First-principles data

Compound  Space group  System  Functional  Remark  Result  experimental value
Pb2SSe  P4/nmm  -  DFT-LDA  -  theoretical band gap 0.24 eV  PbS0.5Se0.5 (alloy, Fm-3m): band gap 0.33 eV (300 K)
PbCdSeTe  R3m  -0.8% uniaxial strain along [0001]  r2SCAN meta-GGA  -  lattice constant a 4.339 Å; lattice constant c 21.04 Å; density 7.643 g/cm³; mean distance to the nearest neighbour 2.984 Å; shortest distance from Se to its first shell of neighbours 2.898 Å; longest distance from Se to its first shell of neighbours 3.098 Å  -
Co3PtSiGe  Pm  in the Co3NiSiGe lattice  r2SCAN meta-GGA  -  density of states within about 0.4 eV of the Fermi level 0.478 states/eV per atom; spin polarisation near the Fermi level -28.12 %; largest spin moment on one atom 1.222 μB  -
Zr4C3N  R-3m  -1.5% isotropic strain within the (0001) plane  DFT (PBEsol)  -  lattice constant a 3.236 Å; lattice constant c 32.40 Å; density 7.035 g/cm³; mean distance to the nearest neighbour 2.284 Å; shortest distance from C to its first shell of neighbours 2.263 Å; longest distance from C to its first shell of neighbours 2.341 Å  -
GeSi3  P3m1  at 1.5 GPa  r2SCAN meta-GGA  -  theoretical band gap 0.36 eV  -
Mn2Co2N  P4/mmm  -2% isotropic strain within the (110) plane  DFT (PBEsol)  -  density of states within about 0.2 eV of the Fermi level 1.349 states/eV per atom; spin polarisation near the Fermi level 19.14 %; largest spin moment on one atom 1.623 μB; energy relative to the unstrained cell 10.14 meV/atom; mean in-plane stress, positive in tension -8.203 GPa  -
Ti3C2Ge  P63/mmc  -2.4% biaxial strain in the (0001) plane  PET-OMAD-S (machine-learned potential)  -  volume 11.6 Å³/atom  -
B19′ NiTi  -  -1.5% isotropic strain within the (010) plane  MEAM (force field)  doubtful: it relaxed to a cell whose proportions differ from the given one's by over 8%; without LO-TO splitting  highest zone-center phonon frequency 307 cm-1  -
CaTi2S4  C2/m  -  PET-OMat-S (machine-learned potential)  -  energy relative to the P2/m structure 7.99 meV/atom  -
Ta2VN3  P-6  -  MACE-MPA-0 (machine-learned potential)  -  volume 10.5 Å³/atom  -
Zn6MoWN8  Pm  +1% isotropic strain within the (010) plane  r2SCAN meta-GGA  -  longest distance from W to its first shell of neighbours 1.886 Å; strain normal to the (010) plane -0.891 %  -
InGaPSb  P3m1  -  DFT (PBE)  -  volume 28.2 Å³/atom  -
Ge4SSe2Te  Pm  -  rev-vdW-DF2  -  volume 24.1 Å³/atom  -
Mg2ZnO3  P-3m1  -1.2% [0001] uniaxial strain  DFT (PBE)  without LO-TO splitting  highest zone-center phonon frequency 604 cm-1  -
Zr6AlSiC4  P-6m2  -  DFT (PBE)  doubtful: it includes the strain energy of another functional's geometry  formation energy -0.85 eV/atom  -
SnGeO4  P21/c  +0.5% isotropic strain within the (001) plane  DFT (PBEsol)  -  theoretical smallest direct gap 0.978 eV  -
Ni4GaGe3  Pmc21  -  DFT (PBE)  -  largest spin moment on one atom 0.000 μB  -
Hf4RhNi  F-43m  -  DFT (PBE)  -  largest spin moment on one atom 0.000 μB  -
PtPdGeSi  P21/m  -  DFT (PBEsol)  -  density of states within about 0.2 eV of the Fermi level 0.263 states/eV per atom  -
rock-salt ZnO  Fm-3m  -  DFT (PBEsol)  -  bulk modulus 188 GPa  bulk modulus 202.5 GPa (powder, 300 K, high-pressure X-ray diffraction)
rock-salt LaAs  Fm-3m  -1% isotropic strain within the (110) plane  PBE+D4  -  energy relative to the unstrained cell 2.597 meV/atom; mean in-plane stress, positive in tension -1.439 GPa  -
HfTa2TiSi4  R3m  -  DFT-LDA  -  density of states within about 0.2 eV of the Fermi level 0.607 states/eV per atom  -
AgBiPCl  Pmn21  -0.75% [100] uniaxial strain  PBE+D3(BJ)  -  energy relative to the unstrained cell 0.227 meV/atom; uniaxial stress, positive in tension -0.420 GPa  -
IrNi2Cu  Cmcm  -  optB88-vdW  doubtful: it includes the strain energy of another functional's geometry  energy relative to the Pmmm order -10.13 meV/atom  -
Ta5AlSiC3  R3m  -  AM05  -  density of states within about 0.2 eV of the Fermi level 0.345 states/eV per atom  -
AlYO3  P3m1  -  DFT (PBEsol)  -  mean electron effective mass 0.38 m_e  -
CsInS2  I4/mcm  -  MACE-MPA-0 (machine-learned potential)  -  shear modulus (Hill average) 11.14 GPa; Young's modulus (Hill average) 28.20 GPa; elastic constant C11 34.40 GPa; elastic constant C12 9.73 GPa; elastic constant C13 3.12 GPa; elastic constant C33 91.71 GPa  -
ZrGeSi4O12  C2  -  DFT (PBEsol)  -  formation energy -2.73 eV/atom  -
PtPdSn2  P-3m1  -  PET-OMat-S (machine-learned potential)  -  shear modulus (Hill average) 32.85 GPa; Young's modulus (Hill average) 89.49 GPa; elastic constant C11 132.3 GPa; elastic constant C12 98.29 GPa; elastic constant C13 79.39 GPa; elastic constant C33 202.7 GPa  -
Ba2RuTaO6  P4/mmm  -  PW91  -  density of states within about 0.2 eV of the Fermi level 0.280 states/eV per atom; spin polarisation near the Fermi level -34.94 %; largest spin moment on one atom 0.720 μB  -
CdHgS2  P3m1  [11-20] axis strained by +2%, remaining dimensions unchanged  DFT-LDA  -  energy relative to the unstrained cell 2.811 meV/atom; uniaxial stress, positive in tension 1.825 GPa  -
Na3VO4  I-42m  +0.8% isotropic strain within the (001) plane  r2SCAN0  -  theoretical band gap 6.58 eV  -